Simulation summary

Crystal	Space group	System	Functional	Remark	Result	experiment
Ga8P3As4Sb	Pm	Se substituting for As (site 2 of 4), 1 in 8	PBEsol+D3(BJ)	doubtful: it includes the strain energy of another functional's geometry	substitution energy E_sub 0.26 eV	-
γ2-Mn5Al8	R3m	Na substituting for Mn (next to 3 Al and 9 Mn), 1 in 10	HISS	doubtful	M_tot per cell 34.27 Bohr magnetons	-
Ruddlesden–Popper Li2SrTa2O7	I4/mmm	-	DD-RSH-CAM	-	calculated maximum gap around the Fermi energy 4.902 eV; calculated electronic gap between occupied and empty levels 4.902 eV	band gap = 3.9 eV (powder, diffuse reflectance)
Mo1 Ru12 W3	Pmm2	neutral tungsten-on-ruthenium antisite defect (W_Ru) (site 2 of 8), 32-atom simulation cell, with respect to the elemental phases	rev-vdW-DF2	doubtful: it includes the strain energy of another functional's geometry	formation energy 0.56 eV	-
Bi1 O5 Rb1 Sr2	Immm	-	MACE-MPA-0 (machine-learned potential)	-	bulk modulus B0 76 GPa	-
Bi6 Ca4 O13	Amm2	neutral oxygen vacancy (V_O) (site 1 of 5), supercell of 46 atoms	HSE	-	calculated maximum gap around the Fermi energy 1.956 eV; calculated electronic gap between occupied and empty levels 1.956 eV	undoped Bi6 Ca4 O13 (Amm2): band gap = 2.82 eV (powder, diffuse reflectance)
C2 Si1 V1	P3m1	neutral carbon vacancy (Vac_C) (site 1 of 6), supercell of 48 atoms	HSE	-	electronic density of states near the Fermi level (within about 0.4 eV) 0.222 states/eV per atom	-
Ag1 H1 S1	Aem2	isolated sheet, 4 monolayers	DFT-LDA	-	conduction band minimum below the vacuum level 3.77 eV	-